{"formula": "VReSe₄", "case": "2D slab", "xc": "DFT-PBEsol", "reciprocal of the direction-averaged inverse hole effective mass [m_0]": 1.364}
{"formula": "NiCo₂O₄", "sg": "Imma", "xc": "PBE+U", "maximum site-projected spin moment [μ_B]": 2.550}
{"formula": "KLaSn2O6", "sg": "I-42m", "case": "-0.75% biaxial strain in the (001) plane", "xc": "DFT-PBEsol", "atomic volume [Å^3/atom]": 13.1}
{"formula": "BaSrAs₄O₁₂", "sg": "P2/m", "xc": "PBE0@PBE", "calculated bandgap [eV]": 5.94}
{"formula": "Zn₃S₂Se", "sg": "P3m1", "xc": "PET-OMat-S (machine-learned potential)", "c44 [GPa]": 27.06, "ν_VRH": 0.288, "speed of sound (longitudinal, polycrystalline) [km s⁻¹]": 4.902, "isotropic aggregate VS [km s⁻¹]": 2.675, "θD from the mean sound velocity [K]": 320.3}
{"formula": "AgSbS₂", "sg": "Pmmm", "case": "biaxially strained by +1.6% in the (001) plane", "xc": "DFT-PBE", "calculated bandgap [eV]": 0.00, "experiment": "unstrained AgSbS2 (phase not stated): band gap 1.73 eV"}
{"formula": "VMoN2", "sg": "P-6m2", "xc": "rSCAN", "calculated bandgap [eV]": 0.00}
{"formula": "GeBiSb₃S₇", "sg": "P3m1", "case": "external pressure of 2 GPa", "xc": "PBE0@PBE", "remark": "doubtful: the step to a band edge, which was taken from another method's bands, may not hold here", "calculated Eg (direct) [eV]": 1.097}
{"formula": "chalcopyrite CdSiAs₂", "xc": "PET-OMat-S (machine-learned potential)", "wavenumber of the lowest-lying optical phonon at the Brillouin zone centre (negative if imaginary) [1/cm]": 46.75}
{"formula": "δ-MoN", "sg": "P6₃mc", "case": "biaxially strained by -1% in the (0001) plane", "xc": "MACE-MPA-0 (machine-learned potential)", "remark": "doubtful", "atomic volume [Å^3/atom]": 9.8, "experiment": "unstrained MoN (P63mc): volume 10.01 Å³/atom (diffraction)"}
{"formula": "ordered Zr₀.₅Ti₀.₅I₄", "sg": "C2", "case": "biaxially strained by -1% in the (100) plane", "xc": "r2SCAN+D3(BJ)", "calculated bandgap [eV]": 1.30}
{"formula": "CdSbScS₄", "sg": "I4̄", "xc": "DFT-PBEsol", "calculated bandgap [eV]": 0.91}
{"formula": "HgBiO₂", "sg": "R3̄m", "xc": "PBE+D3", "remark": "doubtful: it includes the strain energy of another functional's geometry", "structural energy difference relative to the P63/mmc form [meV atom⁻¹]": -0.35}
{"formula": "IrCuAl", "sg": "F4̄3m", "xc": "DFT-PBEsol", "formation energy per atom [eV atom⁻¹]": 0.06}
{"formula": "A15 V3Pb", "sg": "Pm-3n", "case": "-0.8% uniaxial strain along [111]", "xc": "DFT (LDA)", "DOS near EF (about ±0.2 eV) [states/eV per atom]": 1.322, "ΔE vs. the undeformed cell [meV atom⁻¹]": 0.116, "applied uniaxial stress (σ > 0 for tension) [GPa]": -0.471}
{"formula": "In₂O₂ClBr", "sg": "Pmm2", "xc": "PBE+D3(BJ)", "calculated bandgap [eV]": 2.09}